MACE-MPA-0 (machine-learned potential) predicts that Heusler Co2MnSi in Fm-3m has a bulk modulus of 194 GPa.

SevenNet-l3i5 (machine-learned potential) predicts that rhombohedral Eu2SeTe in R-3m has a bulk modulus of 29 GPa.

DFT (PBE) gives L10 PtPd in P4/mmm a bulk modulus of 211 GPa.

DFT (PBEsol) gives CsCl-type RhMg in Pm-3m a bulk modulus of 130 GPa.

DFT (PBE) predicts that rhombohedral SnCdF4 (tin cadmium fluoride) in R-3m has a bulk modulus of 81 GPa.

LAK gives β-magnesium arsenide in P-3m1 a bulk modulus of 58 GPa.

DFT-LDA gives rock-salt HfN in Fm-3m a bulk modulus of 310 GPa. Experimentally, HfN (Fm-3m) has a bulk modulus of 306 GPa (rock salt, from single-crystal elastic constants).

DFT-LDA predicts that zinc-blende SiGe has a bulk modulus of 86 GPa.

MACE-MPA-0 (machine-learned potential) predicts that orthorhombic InBAsSb in Pmm2 has a bulk modulus of 56 GPa.

PET-OMAD-S (machine-learned potential) gives C15 TaV2 in Fd-3m a bulk modulus of 179 GPa. Measurements on it find a bulk modulus of 194 GPa (resonant ultrasound spectroscopy).

MACE-MPA-0 (machine-learned potential) gives hexagonal Sr3BAsO3 in P63/mmc a bulk modulus of 58 GPa.

DFT-LDA predicts that cubic Al3InN4 (aluminum indium nitride) in Pm-3m has a bulk modulus of 248 GPa.

CHGNet 0.3.0 (machine-learned potential) predicts that rock-salt tantalum monocarbide in Fm-3m has a bulk modulus of 269 GPa. Measurements on it find a bulk modulus of 330 GPa (298 K, isothermal).

DFT (PBE) predicts that cubic BaCl2 in Fm-3m has a bulk modulus of 29 GPa. As measured, BaCl2 (Pnma) has a bulk modulus of 47.2 GPa.

DFT (PBE) gives trigonal Cd2Hg2S3Se in P3m1 a bulk modulus of 49 GPa.

DFT (PBE) gives trigonal Sn2MgSSe2 in P-3m1 a bulk modulus of 54 GPa.